DFT results

We ran r²SCAN on TaNbMo2C2N2 (space group Pmm2) and found that its electrical resistivity at 300 K is 18 μΩ·cm.

When ZrRhIn (space group P-62m) is calculated with r²SCAN, the electrical resistivity at 300 K is 145 μΩ·cm.

We ran r²SCAN on ScHfInN (space group P63mc) and found that its electrical resistivity at 300 K is 13 μΩ·cm.

When HfTi4B4C3 (space group P-3m1) is calculated with r²SCAN, the electrical resistivity at 300 K is 9 μΩ·cm.

When DyNiCuSi2 (space group I-4m2) is calculated with r²SCAN, the electrical resistivity at 300 K is 11 μΩ·cm.

When Pd6Zn7 (space group Immm) is calculated with GGA-PBEsol, the electrical resistivity at 300 K is 6 μΩ·cm.

We ran r²SCAN on Sc2NiCu (space group Fm-3m) and found that its electrical resistivity at 300 K is 16 μΩ·cm.

We ran r²SCAN on Hf3Be4C5 (space group R-3m) and found that its electrical resistivity at 300 K is 15 μΩ·cm.

When Hf2B2C (space group P63/mmc) is calculated with r²SCAN, the electrical resistivity at 300 K is 9 μΩ·cm.

When AlB2-type TiB2 is calculated with r²SCAN, the electrical resistivity at 300 K is 7 μΩ·cm. Experiment gives TiB2 (P6/mmm) a resistivity of 6.7 μΩ cm (single crystal, 298 K, 16.5 and 90 deg from growth axis).

When Na5Ca2N (space group R-3m) is calculated with r²SCAN, the electrical resistivity at 300 K is 5 μΩ·cm.

When HfZr2O (space group Pnna) is calculated with r²SCAN, the electrical resistivity at 300 K is 47 μΩ·cm.

We ran r²SCAN on BaWRe2N6 (space group Amm2) and found that its electrical resistivity at 300 K is 142 μΩ·cm.

When Ni2Be2P (space group P3m1) is calculated with r²SCAN, the electrical resistivity at 300 K is 15 μΩ·cm.

When Rb2Zn2As2Br (space group I4/mmm) is calculated with GGA-PBEsol, the electrical resistivity at 300 K is 37 μΩ·cm.

We ran r²SCAN on Hf4InSnC2 (space group P-6m2) and found that its electrical resistivity at 300 K is 19 μΩ·cm.

We ran GGA-PBEsol on ScTi2B6 (space group P6/mmm) and found that its electrical resistivity at 300 K is 7 μΩ·cm.

When SmNiBN (space group P4/nmm) is calculated with r²SCAN, the electrical resistivity at 300 K is 24 μΩ·cm.

When ZrSi2 (space group P42/nmc) is calculated with r²SCAN, the electrical resistivity at 300 K is 22 μΩ·cm. Experimentally, ZrSi2 (Cmcm) has a resistivity of 35 μΩ cm (295 K).

We ran GGA-PBEsol on Rb4O (space group Pbam) and found that its electrical resistivity at 300 K is 15 μΩ·cm.

When NiAs-type PtSb (space group P63/mmc) is calculated with r²SCAN, the electrical resistivity at 300 K is 18 μΩ·cm.

When ScZr3C4 (space group Pm-3m) is calculated with GGA-PBEsol, the electrical resistivity at 300 K is 7 μΩ·cm.

We ran r²SCAN on Ti4VB4C3 (space group P-3m1) and found that its electrical resistivity at 300 K is 21 μΩ·cm.

When CaNiH3 (space group Pm-3m) is calculated with GGA-PBEsol, the electrical resistivity at 300 K is 3 μΩ·cm.

When NiBeSi (space group Pnma) is calculated with r²SCAN, the electrical resistivity at 300 K is 16 μΩ·cm.

We ran r²SCAN on KCu3AuTe2 (space group P4/nmm) and found that its electrical resistivity at 300 K is 48 μΩ·cm.

When LiCuSb (space group F-43m) is calculated with r²SCAN, the electrical resistivity at 300 K is 8 μΩ·cm.

When Re2OsB6 (space group P63/mmc) is calculated with GGA-PBEsol, the electrical resistivity at 300 K is 8 μΩ·cm.

We ran GGA-PBEsol on HfN (space group P63/mmc) and found that its electrical resistivity at 300 K is 33 μΩ·cm. As measured, HfN (rock-salt, Fm-3m) has a resistivity of 33 μΩ cm (bulk, approximate).

When Cu3InS4 (space group I-42m) is calculated with r²SCAN, the electrical resistivity at 300 K is 29 μΩ·cm.

We ran GGA-PBEsol on Zr5BSb3 (space group P63/mcm) and found that its electrical resistivity at 300 K is 34 μΩ·cm.

We ran r²SCAN on Ti8C4Bi (space group C2/m) and found that its electrical resistivity at 300 K is 51 μΩ·cm.